First-principles data

Calculations on the (11-20) surface of PbSnO3 in R-3 (5.5 Å film) with PBEsol yield a surface energy of 0.70 J/m2.

With HSE06, we obtain for Pb substituting for Na in Fr2NaAlCl6 in Fm-3m (1 in 4) a substitution energy of 4.20 eV.

Calculations on BN in F-43m with PBEsol yield an onset of strong absorption (10 per μm) of 8.794 eV, a reflectance at 589 nm of 13.55 %, a refractive index at 589 nm of 2.165, an extinction coefficient at 589 nm of 0.000, a refractive index at 193 nm of 2.461 and an extinction coefficient at 193 nm of 0.000. When it is measured, the refractive index is 2.117 (cubic (zincblende), at 589 nm, 300 K).

Calculations on Ag8InGa2 in Cm with r²SCAN yield a density of states within about 0.4 eV of the Fermi level of 0.274 states/eV per atom and an energy of mixing from Ag8In3 and Ag8Ga3 in the C2/m structure of 3.816 meV/atom.

Calculations on Mg2Al2Se5 in #164 with r2SCAN+D3(BJ) yield a lattice constant a of 3.861 Å and a lattice constant c of 15.98 Å. In experiments on Mg2Al2Se5 (P-3m1), a = 3.88 Å.

Calculations on a neutral P-on-N antisite (site 1 of 2) in Ga6N2P3As in P3m1 (36-atom cell) with PBEsol yield a calculated gap between filled and empty levels of 0.000 eV.

With PBEsol+DMFT, we obtain for hexagonal Fe3Ge a largest lasting moment of a d shell in the paramagnet of 1.322 μB, a largest instantaneous moment of a d shell of 2.110 μB and a mass enhancement of the quasiparticles of 3.300.

With PBEsol, we obtain for Li3SbNi2O6 in C2/m a largest spin moment on one atom of 1.545 μB. As measured, it has an ordered moment of 1.62 μB (for Ni, low-temperature neutron powder diffraction).

Calculations on ZrTa5Ru6 in #10 with HISS yield a density of states within about 0.4 eV of the Fermi level of 0.418 states/eV per atom.

With r2SCAN+D3(BJ), we obtain for the (100) surface of In2GaAsSb2 in I-4m2 (8.8 Å film) an ionization energy of 4.77 eV.

With HSE06, we obtain for substitutional Zr on the Ti site (site 2 of 3) in HfTi6SiC4 in #187 (1 of 24 replaced) a density of states within about 0.4 eV of the Fermi level of 0.316 states/eV per atom.

Calculations on Ti substituting for Cr in CrCo2Zn2 in I4/mmm (1 in 5) with r²SCAN yield a lattice constant a of 2.622 Å, a lattice constant c of 17.09 Å, a mean distance from the doped site to its 12 nearest neighbours of 2.554 Å and a change in volume per atom of 1.696 %.

Calculations on a neutral vacant Pt site in PtPdCu6 in #123 (cell size N_atoms = 32) with r2SCAN+SOC yield a density of states within about 0.4 eV of the Fermi level of 0.366 states/eV per atom.

With LDA (VWN), we obtain for substitutional B on the C site (site 2 of 4) in Ta5Nb2C7 in #166 (14.3% B substitution) a density of states within about 0.4 eV of the Fermi level of 0.334 states/eV per atom.

With r²SCAN, we obtain for substitutional Ti on the vanadium site in Rb2LiVS4 in #70 (1 of 4 replaced) a largest spin moment on one atom of 0.156 μB.

Calculations on Ti12Fe3Co in #12 with r²SCAN yield a formation energy of -0.09 eV/atom.

Calculations on substitutional Pb on the Si site (site 1 of 3) in Ba2MgZn3Si4 in #115 (5% Pb substitution) with r²SCAN (remark: doubtful) yield a density of states within about 0.4 eV of the Fermi level of 0.198 states/eV per atom.

Calculations on Ta2CoAl3 in #194 with r²SCAN yield a density of states within about 0.4 eV of the Fermi level of 0.656 states/eV per atom, a shear modulus (Hill average) of 126.8 GPa, a Young's modulus (Hill average) of 310.2 GPa, an elastic constant C11 of 343.7 GPa, an elastic constant C12 of 94.20 GPa and an elastic constant C13 of 112.8 GPa.

With LDA, we obtain for a neutral Br-on-Hg antisite in Ag2HgBr4 in #121 (cell size N_atoms = 35) a net spin moment of the cell of 0.994 μB and a largest spin moment on one atom of 0.110 μB.

Calculations on SnSb11 in #156 with r2SCAN+SOC yield a density of states within about 0.4 eV of the Fermi level of 0.236 states/eV per atom.

With r²SCAN, we obtain for substitutional As on the O site (site 6 of 8) in LaTiNO2 in #1 (6.25% As substitution) a lattice constant a of 5.709 Å, a lattice constant b of 5.678 Å, a lattice constant c of 7.938 Å, a mean distance from the doped site to its 2 nearest neighbours of 2.358 Å and a change in volume per atom of 4.419 %.

With r²SCAN, we obtain for Lu2Cu2SrPbSe6 in Amm2 (remark: doubtful) a mean electron effective mass of 0.62 m_e.

With r²SCAN, we obtain for a neutral Ge-on-Ti antisite in Hf3Ti3Ge2Si in #157 (cell size N_atoms = 27) a density of states within about 0.4 eV of the Fermi level of 0.530 states/eV per atom.

Calculations on a neutral vacant Pt site in LaPtSbO6 in #149 (cell size N_atoms = 54) with HSE06 yield a calculated widest gap near the Fermi level of 3.256 eV, a calculated gap between filled and empty levels of 0.127 eV, a net spin moment of the cell of 4 μB and a largest spin moment on one atom of 0.311 μB.

Calculations on neutral interstitial Li in RuGaF6 in #148 (cell size N_atoms = 32) with vdW-DF-cx yield a net spin moment of the cell of 3 μB and a largest spin moment on one atom of 0.632 μB.

Calculations on LiVSi2O6 in #15 with HISS yield a calculated band gap of 4.66 eV.

With MS1, we obtain for Pb4Se3Te in Imm2 a calculated gap between filled and empty levels of 0.190 eV.

With PBEsol, we obtain for Fe6Mn2Co in #148 a net magnetic moment of 1.87 μB/atom.

Calculations on As substituting for O in 2H-YCuO2 in P63/mmc (1 in 16) with r2SCAN+rVV10 (remark: doubtful: it includes the strain energy of another functional's geometry) yield a substitution energy of 5.67 eV.

Calculations on a 2D slab of HfZrS3Se in #12 (number of layers: 5) with MACE-MPA-0+D3(BJ) (machine-learned potential) yield a cleavage energy of 0.45 J/m2.

With HSE06, we obtain for the (100) surface plane of ScRh2Si in #139 (8.2 Å thick) a density of states within about 0.2 eV of the Fermi level of 0.282 states/eV per atom.

With LDA, we obtain for W substituting for Sc in Heusler ScPd2Sn in Fm-3m (1 in 8) a density of states within about 0.4 eV of the Fermi level of 0.470 states/eV per atom.